Simulation summary

Calculations on Ga2AlPAs2 (Cm) with r2SCAN yield a volume of 21.9 Å3/atom. With r2SCAN, we obtain for AlB2Sb3 (P3m1) a volume of 21.7 Å3/atom. Calculations on Hg5ZnSe2Te4 (P3m1) with vdW-DF-C09 yield a volume of 31.0 Å3/atom. With PBEsol, we obtain for Ag$_2$AuMg$_3$Pd$_6$ (C2/m, #12) a volume of 15.5 Å3/atom. Calculations on MoS$_4$Sn (R3m, #160) with r2SCAN+D3(BJ) yield a volume of 20.1 Å3/atom. With PBEsol, we obtain for AuMgPtSc (P4mm, #99) a volume of 17.4 Å3/atom. With MACE-MPA-0 (machine-learned potential), we obtain for VW$_3$ (P4/mmm, #123) a volume of 15.5 Å3/atom. With LDA, we obtain for Mg$_6$O$_8$Ti (Fm-3m, #225) (-1.5% [001] uniaxial strain) a volume of 9.6 Å3/atom. Calculations on CoFeSiTi (F-43m, #216) with BEEF-vdW yield a volume of 11.7 Å3/atom. With HSE06, we obtain for CuGeP2 (I-42d) (+2% biaxial strain in the (001) plane) a volume of 19.0 Å3/atom. Calculations on Ga$_3$InP$_2$Sb$_2$ (P3m1, #156) with HSE06 yield a volume of 25.9 Å3/atom. Calculations on AgCd (P4/mmm, #123) with AM05 yield a volume of 18.2 Å3/atom. In the lab, AgCd (Pm-3m) shows a volume of 18.46 Å³/atom (diffraction). With r2SCAN, we obtain for NiPt$_2$Ti (I4/mmm, #139) a volume of 14.0 Å3/atom. Calculations on B$_2$CrV (Amm2, #38) (under 10 GPa) with PET-OMat-S (machine-learned potential) yield a volume of 8.4 Å3/atom. Calculations on Ag$_2$Ga$_2$S$_3$Te (C2, #5) with PET-OMat-S (machine-learned potential) yield a volume of 24.3 Å3/atom. Calculations on HfN$_4$NbZr$_2$ (Pmmm, #47) with SevenNet-0 (machine-learned potential) yield a volume of 11.9 Å3/atom.